Compound	Space group	System	Functional	Remark	Computed smallest valence-to-conduction band gap at the same k-point [eV]	experiment
orthorhombic ordered SnS1.5Se0.5	Pmc21	under uniaxial strain of -1% in the [010] direction	LDA	-	0.637	-
Zn2ScAl3O8	R-3m	-	mBJ	-	5.512	-
hexagonal cadmium(II) telluride	-	-	GW (G0W0 from PBE)	-	1.325	CdTe (P63mc): band gap = 1.47 eV (film, UV-Vis absorption)
BiSbTe3	-	sheet, -0.5% biaxial strain in its plane	PBE0@PBE	-	1.942	-
orthorhombic germanium(II) sulfide (GeS)	Cmcm	-	LDA+SOC	-	0.827	GeS (Pnma): smallest direct gap = 1.59 eV (single crystal, 295 K, photoreflectance)
trigonal HfZrTi2S8	P3m1	+4.5% (0001) biaxial strain, out-of-plane dimension fixed	HSEsol	-	0.890	-
cubic double perovskite strontium magnesium tungstate	-	-	r2SCAN	-	3.343	Sr2MgWO6 (I4/m): band gap = 3.6 eV (powder, diffuse reflectance)
trigonal ordered Ga0.5Al0.5N	P3m1	under uniaxial strain of -1% in the [1-100] direction	PBEsol+D3	-	2.602	-
hexagonal Cs4PCl	P-6m2	-	WC	-	0.568	-
rutile germanium oxide	-	under biaxial strain of +0.8% in the (001) plane	PBE	-	1.149	unstrained GeO2 (rutile, P42/mnm): band gap = 4.6 eV (single crystal, spectroscopic ellipsometry)
wurtzite GaP	P63mc	at 2 GPa	WC	-	1.322	GaP (P63mc): band gap = 2.19 eV (nanostructure, film, 10 K, photoluminescence excitation)
paraelectric lithium metaniobate	-	P = 6 GPa	HSE03	-	3.668	LiNbO3 (R3c) at ambient pressure: smallest direct gap = 4.0 eV (single crystal, 298 K, direct transition)
h-ScN	P63/mmc	-	PBE	-	1.132	ScN (rock-salt, Fm-3m): smallest direct gap = 2.1 eV
monoclinic In5Al3P7As	Cm	under biaxial strain of +3% in the (001) plane	PBE0@PBE	-	2.434	-
monoclinic TaVO5	P21/m	under uniaxial strain of -0.5% in the [100] direction	PBEsol	-	1.685	-
trigonal CdZn3S3Se	P3m1	-	PBE0@PBE	-	3.222	-
γ-GaSe	R3m	-	GW (G0W0 from PBE)	-	1.741	band gap = 2.0 eV
α-lithium metaaluminate	R-3m	under biaxial strain of +2% in the (0001) plane	HSE06@PBE	-	7.561	-
tetragonal ordered Ge0.5Si0.5O2	P-421m	-	RPBE	-	3.067	-
cubic cerium(IV) oxide	-	+2% (111) biaxial strain, out-of-plane dimension fixed	r2SCAN0	-	4.580	unstrained CeO2 (cubic fluorite, Fm-3m): smallest direct gap = 3.27 eV (powder, UV-vis absorption)
cubic boron monophosphide (BP)	F-43m	using the BAs cell parameters	GW (G0W0 from PBE)	-	4.128	BP (F-43m): smallest direct gap = 4.25 eV (film, photo- and electroreflectance)
cubic ordered AlSb0.25P0.75	P-43m	under uniaxial strain of -1% in the [001] direction	GW (G0W0 from PBE)	-	1.113	-
monoclinic MgCdPb2O4	Pm	-	HSE06@PBE	-	3.154	-
trigonal BaAlSiH	P3m1	+3% (10-10) biaxial strain, out-of-plane dimension fixed	GW (G0W0 from PBE)	doubtful: the step to a band edge, which was taken from another method's bands, may not hold here	1.312	-